Computed values

* cubic NbMo$_{15}$ in Pm$\bar{3}$m: optB86b-vdW computed bandgap energy 0.00 eV
* orthorhombic SrHfO$_{3}$ (strontium hafnate) in Cmcm: r2SCAN meta-GGA computed minimum direct band gap 3.891 eV; vs measured: SrHfO3 (Pnma): band gap = 6.1 eV (film, spectroscopic ellipsometry)
* cubic RhBiSe in P2$_{1}$3: HSE06 hybrid DFT threshold energy for strong absorption (10 per micrometer) 1.402 eV, R(589 nm) 49.59 %, 589 nm refractive index 4.541, k at 589 nm 2.308, 193 nm refractive index 1.238, k at 193 nm 1.998
* tetragonal Ca$_{3}$Al$_{2}$O$_{6}$ (tricalcium aluminate) in I4/mmm: DFT (PBEsol) volume 11.4 A^3/atom; vs measured: Ca3Al2O6 (Pm-3m): volume = 13.43 Å³/atom (diffraction)
* tetragonal La$_{4}$Hf$_{2}$O in I4/mmm: BEEF-vdW (remark: doubtful: it includes the strain energy of another functional's geometry) ΔH$_{f}$ -0.35 eV per atom
* orthorhombic CaCdCu$_{4}$O$_{6}$ in Pmm2, +1% isotropic strain within the (001) plane: vdW-DF-cx D(E) averaged from about 0.4 eV below to about 0.4 eV above E$_{F}$ 0.298 states/eV per atom
* trigonal Ce$_{2}$O$_{2}$S in P$\bar{3}$m1, (0001) in-plane biaxial strain of +3%, no out-of-plane cell relaxation: DFT (PBEsol) (remark: doubtful: the smearing may have much effect on the result) magnetization M 0.40 μB per atom
* MnFe3Co2Pd4 in Pmm2: PET-OMat-S (machine-learned potential) lowest q = 0 optical phonon frequency ν$_{opt}$ (minus sign if imaginary) 58.10 cm⁻¹
* orthorhombic URuB$_{4}$ in Cmmm, uniaxial strain ε = +1% along [001]: HSE06 hybrid DFT D(E) averaged from about 0.4 eV below to about 0.4 eV above E$_{F}$ 0.333 states/eV per atom
* Bi2Se2Te in Pm: r2SCAN+D3(BJ) Hill shear modulus 18.92 GPa, VRH Young's modulus 47.13 GPa, VRH Poisson's ratio 0.245
* L11 PtCu in R-3m, +0.8% biaxial strain in the (10-10) plane: r2SCAN+rVV10 D(E) averaged from about 0.2 eV below to about 0.2 eV above E$_{F}$ 0.392 states/eV per atom, average band velocity magnitude at E$_{F}$ 7.993 10⁵ m/s
* CsBiF4 in C2: SCAN+rVV10 (remark: doubtful) electron effective mass m* 1.40 m0